1. HfSnS₂Se₂ in Pm, 2D slab, 2 layers: HSE06 (remark: doubtful: the gap is so narrow that the bands may be crossed or inverted) computed band gap Eg 0.14 eV
2. HgMnO3 in Pm-3m: WC computed band gap Eg 0.00 eV
3. (001)-oriented yttrium phosphide surface in Fm3̄m, 16.8 Å film: rev-vdW-DF2 computed band gap Eg 0.00 eV; vs experiment: bulk YP (Fm-3m): band gap 1.0 eV
4. NiIBr, 2D slab: PBE computed band gap Eg 0.44 eV
5. CuSbPCl in P3m1, 2D slab, 3 layers: PBE+D3(BJ) computed band gap Eg 0.00 eV
6. (112̄0)-oriented MgZn₂O₃ surface in P3m1, 6.4 Å film: LDA computed band gap Eg 1.84 eV; vs experiment: MgZn2O3 (alloy, P63mc): band gap 3.99 eV (film, optical transmission)
7. WSeTe in Pnnm, 2D slab, 2 layers: rev-vdW-DF2 computed band gap Eg 1.13 eV
8. tin(IV) fluoride in I4/mmm, 2D slab, 2 layers: rev-vdW-DF2 computed band gap Eg 3.52 eV